Computed values

r2SCAN+rVV10 run on PtSr2I2 (space group #164) finished: calculated bandgap energy = 1.80 eV
r2SCAN+U run on NbTi2O5 (space group #7) finished: calculated bandgap energy = 1.01 eV
DFT-r2SCAN run on HfCoRhSn (space group F-43m) finished: calculated bandgap energy = 0.00 eV
GW (G0W0@HSE06) run on ZnCs2OF2 (space group #63) finished: calculated bandgap energy = 5.28 eV
DFT-HSE06 run on cobalt carbonate (space group #167) finished: calculated bandgap energy = 4.38 eV
DFT-r2SCAN run on NbGe (space group #198) finished: calculated bandgap energy = 0.00 eV
r2SCAN+U run on NiSi2O5 (space group Pbcn) finished: calculated bandgap energy = 4.15 eV
DFT-HSE06 run on PtI2Br2 (space group Cmmm) finished: calculated bandgap energy = 0.98 eV
DFT-HSE06 run on Ir2YBa4LiO12 (space group #166) finished: calculated bandgap energy = 1.73 eV
DFT-HSE06 run on SnPd2F12 (space group #148) finished: calculated bandgap energy = 3.57 eV
DFT-HSE06 run on WTi2Al3La4Ba2O18 (space group #147) finished: calculated bandgap energy = 1.22 eV
r2SCAN+rVV10 run on Sc2Ge2Te5 (space group #12) finished: calculated bandgap energy = 0.76 eV
DFT-r2SCAN run on Pd5Se2 (space group #15) finished: calculated bandgap energy = 0.00 eV
r2SCAN+U+rVV10 run on VCrF7 (space group #5) finished: calculated bandgap energy = 1.61 eV
DFT-HSE06 run on CdK4Rb2P2Te (space group #166) finished: calculated bandgap energy = 1.63 eV
an optimally tuned hybrid with spin-orbit coupling run on CdNa3OF3 (space group #123) finished: calculated bandgap energy = 3.30 eV
DFT-HSE06 run on RuSr3O5 (space group #15) finished: calculated bandgap energy = 1.91 eV
DFT-r2SCAN run on Ir4Si3 (space group #166) finished: calculated bandgap energy = 0.00 eV
r2SCAN+rVV10 run on Hg2TeI2 (space group I-42d) finished: calculated bandgap energy = 0.49 eV
vdW-DF3-opt2 run on Ge2Sb2Te2Se3 (space group C2/m) finished: calculated bandgap energy = 0.56 eV; vs experiment: Ge2Sb2Te2Se3 (alloy, R-3m): band gap = 0.7 eV (film, FTIR reflectance and ellipsometry)
r2SCAN+rVV10 run on RuAu2Te3 (space group #15) finished: calculated bandgap energy = 0.00 eV
DFT-HSE06 run on RbFeSiO4 (space group C2) finished: calculated bandgap energy = 3.86 eV
r2SCAN+rVV10 run on W17Sb8 (space group #164), spin polarization neglected finished: calculated bandgap energy = 0.00 eV
DFT-r2SCAN run on HfInAuF6 (space group #69) finished: calculated bandgap energy = 0.00 eV